DFT results

compound & symmetry & system & measured & functional & remark & result \\
\hline
Al₂As₂InP & I4̄m2, No. 119 & under an applied pressure of 2 GPa & - & PBE+D3 & - & average volume per atom 23.3 Å3/atom \\
Pt2S2SeTe & Cm & -1% uniaxial strain along [100] & - & LDA & - & DOS near EF (about ±0.2 eV) 0.235 states/eV per atom; strain energy Es 0.686 meV atom⁻¹ \\
HfTiI8 & P2 & -0.5% uniaxial strain along [100] & - & PBE & doubtful & electron band mass 2.32 m0 \\
L12 AuCu3 & Pm-3m & - & - & r2SCAN & without LO-TO splitting & highest-frequency Γ mode without LO–TO splitting 216 cm⁻¹ \\
B2 MnPd & Pm3̄m, No. 221 & - & volume = 15.63 Å³/atom (diffraction) & PET-OMat-S (machine-learned potential) & not the ground state & average volume per atom 15.2 Å3/atom \\
scandium gallium nitride (ScGaN₂) & R3̄m, No. 166 & (101̄0) plane strained biaxially by +1%, remaining dimensions unchanged & - & optB88-vdW & - & strain energy Es 3.172 meV atom⁻¹; half-trace of the in-plane stress tensor (compression negative) 4.662 GPa \\
MgZnO2 & Pm & - & - & SevenNet-0 (machine-learned potential) & - & average volume per atom 12.9 Å3/atom \\
Cs5LiSe3 & P-62m & at 2 GPa & - & GLLB-SC & - & theoretical Eg^dir 4.216 eV \\
GaAlN2 & Cm & +2.4% biaxial strain in the (001) plane, other dimensions held & - & PBE & - & electron band mass 0.21 m0 \\
tungsten molybdenum vanadium selenide (WMo₂VSe₈) & P6̄m2, No. 187 & - & - & PBE+D3(BJ) & - & average volume per atom 19.6 Å3/atom \\
Ge₃KP₃ & Pmc2₁, No. 26 & +2.4% (001) biaxial strain & - & LDA & - & strain energy Es 5.969 meV atom⁻¹; half-trace of the in-plane stress tensor (compression negative) 1.638 GPa \\
MgSSe₃Zn₃ & Pm, No. 6 & -1% (001) biaxial strain & - & LDA & - & theoretical Eg^dir 1.544 eV \\
titanium zirconium nitride (Ti₃ZrN₂) & Amm2, No. 38 & under an applied pressure of 15 GPa & - & r2SCAN & - & DOS near EF (about ±0.2 eV) 0.427 states/eV per atom \\
L12 MnPt₃ & Pm3̄m, No. 221 & spin-polarized, FM & MnPt3 (Cu3Au type, Pm-3m): ordered moment = 3.6 μB (for Mn, 77 K, neutron diffraction and magnetization) & PBEsol & - & DOS near EF (about ±0.4 eV) 0.824 states/eV per atom; spin polarisation in the vicinity of the Fermi level 36.57 %; maximum site-projected spin moment 3.595 μB \\
Ni3Cu3In2 & Pmm2 & - & - & PET-OMat-S (machine-learned potential) & - & frequency of the lowest Γ-point optical mode (negative values denote imaginary frequencies) 94.17 cm⁻¹ \\
Al₂PSb & R3m, No. 160 & - & - & PBEsol & - & elastic stiffness coefficient c33 131.9 GPa; elastic stiffness coefficient c44 30.68 GPa \\
B3 hafnium mononitride & - & - & HfN (Fm-3m): volume = 11.53 Å³/atom (diffraction) & PBE & - & average volume per atom 14.8 Å3/atom \\
hafnium molybdenum nitride (HfMo₂N₃) & C2/m, No. 12 & under uniaxial strain of +1.6% in the [010] direction & - & PBE & - & DOS near EF (about ±0.4 eV) 0.369 states/eV per atom; strain energy Es 3.002 meV atom⁻¹; uniaxial stress (tension positive) 6.097 GPa \\
AlB₂N₃ & Fmm2, No. 42 & - & - & rVV10 & - & electron band mass 0.65 m0 \\
Ga2TeSe & P3m1 & - & GaTe0.5Se0.5 (alloy, monoclinic, C2/m): band gap = 1.8 eV (nanostructure, photoluminescence) & HSE06@PBE & - & theoretical Eg^dir 0.922 eV \\
pyrochlore indium germanate & - & +3.6% (001) biaxial strain & - & r2SCAN & doubtful & directionally averaged hole effective mass (harmonic mean) 1.148 m0; strain energy Es 35.30 meV atom⁻¹ \\
HfCo6Ge6 & P6/mmm & +2% uniaxial strain along [11-20] & - & PBEsol & - & average strain perpendicular to the loading direction -0.423 % \\
ReS₂Se₂W & P3m1, No. 156 & - & - & r²SCAN+D3(BJ) & - & unit cell dimension a 3.232 Å; unit cell dimension c 12.63 Å; mass density 8.602 g/cm^3; average nearest-neighbour interatomic distance 2.438 Å \\
Ge₁₁Si & P3m1, No. 156 & - & - & PBEsol & - & modulus of rigidity (Hill average) 47.43 GPa; isotropic Young's modulus in the Voigt–Reuss–Hill (VRH) scheme 115.9 GPa; elastic stiffness coefficient c11 138.1 GPa; elastic stiffness coefficient c12 39.78 GPa; elastic stiffness coefficient c13 27.32 GPa; elastic stiffness coefficient c33 159.4 GPa \\